Calculated properties

| crystal | space group | system | measured | theory | remark | result |
|---|---|---|---|---|---|---|
| WMoS₃Se | P3m1 | -1% biaxial strain in the (0001) plane | - | PBE+D3(BJ) | - | lowest optical phonon at the zone centre (negative if imaginary) 31.49 cm⁻¹; mean electronic relative permittivity 12.57; long-wavelength refractive index (mean over directions) 3.545 |
| ZnSnO₂ | P4mm | at 2 GPa | - | hybrid DFT (HSE06) | - | calculated band gap 1.85 eV |
| NaAuO | P4/mmm | - | - | SevenNet-l3i5 (machine-learned potential) | - | bulk modulus 53 GPa |
| calcite-type AlBO3 | R-3c | - | - | RPBE | - | calculated smallest direct gap 5.910 eV |
| GaAl₄As₅ | R3m | - | - | PET-OMat-S (machine-learned potential) | - | energy of formation -0.45 eV/atom |
| rutile RuO₂ | - | - | formation enthalpy -305 kJ/mol | DFT (r2SCAN) | - | energy of formation -1.18 eV/atom |
| orthorhombic LaInO₃ | - | -0.75% uniaxial strain along [010] | unstrained LaInO3 (Pnma): volume 13.97 Å³/atom (295 K, diffraction) | MACE-MPA-0 (machine-learned potential) | - | volume 14.4 Å³/atom |
| Bi₂STe₂ | - | two-dimensional (2D) nanosheet | - | DFT (r2SCAN) | doubtful | electron affinity 4.97 eV |
| Bi₃SbTe₆ | R3m | +1% biaxial strain in the (001) plane | - | PBE+D3(BJ) | - | volume 33.4 Å³/atom |
| LaZnGa | P-6m2 | - | - | DFT (PBE) | - | density of states within about 0.2 eV of the Fermi level 0.925 states/eV per atom; mean Fermi velocity 3.236 10⁵ m/s |
| Ba₂SrHf₃O₉ | Cmmm | - | - | DFT (PBEsol) | - | energy of formation -3.50 eV/atom |
| FeIr | R-3m | -1.5% biaxial strain in the (0001) plane | - | DFT (PBEsol) | - | strain normal to the (0001) plane 0.664 % |
| CdHgS₂ | P3m1 | - | - | DFT (PBEsol) | - | density 6.220 g/cm³; mean distance to the nearest neighbour 2.535 Å; lattice constant a 4.149 Å; lattice constant c 13.51 Å; mean distance from the Hg site to its 4 nearest neighbours 2.545 Å |
| Sr₃LaFeO₆ | R-3c | - | - | PBE+U | - | largest spin moment on one atom 4.220 μB |
| 3C-SiC | F-43m | - | smallest direct gap 6.0 eV (cubic, 300 K) | HSE06@PBE | - | calculated smallest direct gap 5.755 eV |
| CoCuBC | Amm2 | - | - | DFT (LDA) | - | density of states within about 0.2 eV of the Fermi level 0.523 states/eV per atom; mean Fermi velocity 2.709 10⁵ m/s |